Simulation summary

Crystal; Space group; System; lab value; Method; Remark; Result
Li4Cu2S3; Fmmm; -; -; r2SCAN+rVV10; -; cell volume per atom 16.0 A^3/atom
strontium iron molybdenum oxide (Sr₃FeMoO₇); I4mm; -; -; DFT-r2SCAN; -; enthalpy of formation -2.64 eV per atom
iron scandium gallium sulfide (Fe₂Sc₃Ga₃S₁₂); P6₃; -; -; DFT-r2SCAN; -; cell volume per atom 21.6 A^3/atom
AgHg2GaF6; P-1; -; -; DFT-r2SCAN; -; enthalpy of formation -1.94 eV per atom
manganese cobalt phosphide (MnCo₃P₂); Pmn2₁; -; -; DFT-PBE; -; "largest atom-resolved magnetic moment 2.44 μB; saturation magnetic polarisation Js 0.70 T; magnitude of the spin polarization at the Fermi level 54 %; magnetic energy difference ΔE = E_other − EFM (lowest-energy other order) 84 meV per magnetic atom"
Ti₆MnTeO₁₆; Pmmm; -; -; r2SCAN+U; -; enthalpy of formation -2.85 eV per atom
titanium niobium phosphide (TiNb₃P₈); Pm; -; -; DFT-r2SCAN; -; "mass per unit volume 5.00 g/cc; E_compound − E_competing phases 47 meV per atom; cohesive energy per atom 5.01 eV per atom; Fermi-level density of states 0.27 per eV per atom"
potassium titanium chloride (KTiCl₃); P6₃/mmc; -; -; DFT-r2SCAN; -; cell volume per atom 25.5 A^3/atom
tavorite-type vanadium fluorophosphate; -; -; -; r2SCAN+U; -; cell volume per atom 11.6 A^3/atom
Ti₂La₂SiO₉; C2/m; -; -; DD-r2SCANH with spin-orbit coupling; -; minimum direct energy gap less the fundamental gap with the dielectric-dependent hybrid DD-r²SCANH 0.02 eV
rubidium nickel palladium fluoride (Rb₃NiPd₂F₉); P4/mmm; -; -; r2SCAN+U; -; magnetization M 0.00 μB per atom
TlPO₄ (thallic phosphate); Cmcm; -; -; DFT-PBEsol; -; mass per unit volume 6.29 g/cc
CrSi₂O₅; Pmma; -; -; r2SCAN+U; -; "largest atom-resolved magnetic moment 2.95 μB; saturation magnetic polarisation Js 0.00 T; magnetic energy difference ΔE = E_other − EFM (lowest-energy other order) -158 meV per magnetic atom"
P₄O₉ (tetraphosphorus nonaoxide); R-3; -; -; r2SCAN+D4; -; cell volume per atom 13.2 A^3/atom
InCl; Fm-3m; -; InCl (P213): volume 29.56 Å³/atom (diffraction); DFT-PBE; -; cell volume per atom 33.8 A^3/atom
SnPO₃F (stannous monofluorophosphate); Cc; -; -; DFT-HSE06; -; calculated Eg (direct) 4.98 eV
cotunnite-type barium dichloride; -; -; -; DFT-r2SCAN; -; magnetization M 0.00 μB per atom
K2NiF4-type FeSr₂O₄; -; -; -; DFT-r2SCAN; the magnetic order is undecided; magnetization M 0.55 μB per atom
TaAlB4; P6/mmm; -; -; DFT-r2SCAN; -; cell volume per atom 8.8 A^3/atom
RaO2; I4/mmm; -; -; DFT-r2SCAN; -; cell volume per atom 18.1 A^3/atom
Sr2ScPaO6; Fm-3m; no spin; -; DFT-r2SCAN; -; cell volume per atom 15.1 A^3/atom
cesium silver fluoride (Cs₂AgF₄); Cmce; -; -; DFT-PBE; -; calculated Eg (direct) 1.15 eV
lithium bismuth oxide (LiBi₃O₆); P2₁/c; -; -; DFT-HSE06; -; calculated band gap Eg 2.80 eV
alpha-germanium monoselenide; -; -; density 5.56 g/cm³ (orthorhombic), cohesive energy 642 kJ/mol (heats of formation); r2SCAN+rVV10; -; "mass per unit volume 5.36 g/cc; E_compound − E_competing phases 26 meV per atom; cohesive energy per atom 3.59 eV per atom"